MACE-MPA-0+D3(BJ) (machine-learned potential) run on Mo1 S3 Te1 W1 (space group Pmn21) finished: isotropic shear modulus μ (Hill approximation) = 32.18 GPa, isotropic Young's modulus in the Voigt–Reuss–Hill (VRH) scheme = 80.25 GPa, νH = 0.247
DFT (PBEsol) run on As1 Ca2 Cl1 (space group P3m1), copper at the calcium position (6-fold site), under +1.5% of biaxial strain in the (0001) plane (on the ordered crystal's own axes), 1 in 18 (remark: doubtful) finished: total spin magnetic moment of the cell = 1 Bohr magnetons
PBE+D3(BJ) run on TaSe2 (space group C2/m), sheet, 2 layers finished: work function φ = 4.97 eV; vs experiment: TaSe2 (P63/mmc): work function = 5.5 eV (film, 4 layers, in-situ ultraviolet photoemission)
DFT (PBE) run on Al1 In2 P3 (space group P3m1), neutral phosphorus vacancy (next to 4 In), 24-atom cell (remark: doubtful: the moment doesn't fit the electron count, so bands are partly filled on this k-mesh) finished: total spin magnetic moment of the cell = 0.637 Bohr magnetons, maximum site-projected spin moment = 0.035 Bohr magnetons
DFT (r2SCAN) run on CdMg2O3 (space group R3) (remark: doubtful) finished: hole conductivity effective mass (directional harmonic mean) = 1.042 m₀
DFT (PBEsol) run on Bi1 Se2 Tl1 (space group R-3m), neutral thallium vacancy, 28-atom cell finished: average outward movement of the atoms coordinating the defect site = 0.005 Å, maximum host-atom displacement = 0.070 Å
DFT (PBEsol) run on Ni1 Si1 Ti1 (1 1 0) (space group F-43m), 9.9 Å film (remark: doubtful: it includes the strain energy of another functional's geometry) finished: surface energy σ = 2.58 J m⁻²
PBE0 run on Ge1 O4 Th1 (space group I41/amd), tantalum at the thorium position, 1 in 6 finished: theoretical largest spacing between adjacent energy levels near the Fermi level = 3.505 eV, theoretical highest occupied to lowest unoccupied eigenvalue gap = 2.495 eV, total spin magnetic moment of the cell = 1 Bohr magnetons
DFT (r2SCAN) run on trigonal LiNbO3 (11-20), 7.8 Å film finished: E_vac − E_CBM = 4.08 eV; vs experiment: LiNbO3 (R3c): electron affinity = 1.5 eV
LAK run on 3R-MoS2 (space group R3m), sheet, 3 layers (remark: doubtful) finished: E_vac − E_CBM = 4.47 eV; vs experiment: MoS2 (P63/mmc): electron affinity = 4 eV
DFT (PBEsol) run on FeNiB2 (space group P21/m), (010) surface, 7.5 Å film (remark: doubtful) finished: E_vac − E_CBM = 5.29 eV
DFT (PBEsol) run on Hg1 Na2 Sn1 (space group F-43m), aluminum at the mercury position, 1 in 8 finished: a-axis lattice constant = 7.203 Å, ⟨d⟩ from the doped site to its 8 NNs = 3.090 Å, volume change per atom = -0.022 %
MACE-MPA-0 (machine-learned potential) run on Nb1 O8 Ta1 Ti2 (space group C2/m) finished: ΔHf = -2.96 eV atom⁻¹
DFT (PBE) run on Ge1 N2 Sn1 (0 1 0) (space group Ima2), 3.8 Å film finished: E_vac − E_CBM = 4.02 eV
DFT (PBE) run on Mo1 Ru1 (11-20) (space group P-6m2), 6.9 Å film finished: work function φ = 4.12 eV
DFT (r2SCAN) run on La (space group I4/mmm), substitutional strontium, 1 in 36 finished: energy of substitution = 0.29 eV
DFT (PBEsol) run on CsRbAgBiBr6 (space group P4mm) finished: crystal density = 4.705 g/cc, average distance from each atom to its closest neighbor = 2.963 Å, a-axis lattice constant = 5.600 Å, cell length c = 11.42 Å, Cs–neighbour distance averaged over the 17 closest atoms = 4.149 Å, Rb–neighbour distance averaged over the 17 closest atoms = 4.195 Å
DFT (PBEsol) run on B2 N1 P1 (space group P3m1), neutral phosphorus vacancy, 36-atom cell finished: total spin magnetic moment of the cell = 1 Bohr magnetons, maximum site-projected spin moment = 0.135 Bohr magnetons
MACE-MPA-0 (machine-learned potential) run on hexagonal ReB2 (space group P63/mmc), (10-10) surface, 7.5 Å film finished: surface energy σ = 2.59 J m⁻²
SCC-DFTB (tight binding) run on Ag (1 1 1), 14.4 Å film finished: surface energy σ = 1.04 J m⁻²; vs experiment: Ag (Fm-3m): mean surface energy = 1.13 J/m²
DFT (r2SCAN) run on Hf1 S1 Se1 (space group P3m1), freestanding sheet, 1 layer finished: theoretical electronic band gap = 1.05 eV
DFT (LDA) run on Si4 Ti3 V1 (space group Pmmm), neutral vanadium-on-silicon antisite (site 1 of 2), 32-atom cell, from the pure elements (remark: doubtful: it includes the strain energy of another functional's geometry) finished: ΔEf = 0.51 eV
DFT (r2SCAN) run on Ga1 In1 P1 Sb1 (space group R3m), cadmium at the gallium position, 1 in 7 finished: near-Fermi-level density of states (DOS, window half-width ≈ 0.4 eV) = 0.133 states/eV per atom
DFT (LDA) run on Ge1 Si1 W1 (space group I4mm) finished: near-Fermi-level density of states (DOS, window half-width ≈ 0.4 eV) = 0.205 states/eV per atom
TPSS run on Ge1 Ni2 Pd4 Sn2 (space group Pm) finished: near-Fermi-level density of states (DOS, window half-width ≈ 0.4 eV) = 0.362 states/eV per atom
DFT (PBE) run on Mg1 O2 Zn1 (11-20) (space group P3m1), 9.9 Å film finished: E_vac − E_CBM = 3.73 eV
DFT (r2SCAN) run on Al2 Ga1 In5 P6 Sb2 (space group Fmm2) finished: E_mix (ref. Ga3AlP3Sb and In3AlP3Sb, both Pmm2) = 3.177 meV/atom
DFT (PBE) run on Na2Au (space group I4/mcm), Ag substituting for Na, 1 in 16 (remark: doubtful: it includes the strain energy of another functional's geometry) finished: energy of substitution = 0.41 eV
DFT (r2SCAN) run on Be2 Bi1 I1 (11-20) (space group P3m1), 10.3 Å film (remark: doubtful: the cells may differ in a second way, such as a distortion that only some of them made, so their differences needn't come from the stated change) finished: ionization potential (IP) = 4.79 eV
PBE+D3(BJ) run on In6 S1 Se5 (space group Cm), freestanding sheet, 1 layer finished: cleavage energy Ecl = 0.31 J m⁻²
DFT (PBEsol) run on Ge1 Se1 Sn1 Te1 (11-20) (space group R3m), 6.3 Å film finished: E_vac − E_CBM = 4.22 eV
DFT (PBEsol) run on Ge2 Pt3 Zn3 (space group Pm), aluminum at the zinc position (next to 5 Pt and 1 Zn), 1 in 12 finished: energy of substitution = -0.88 eV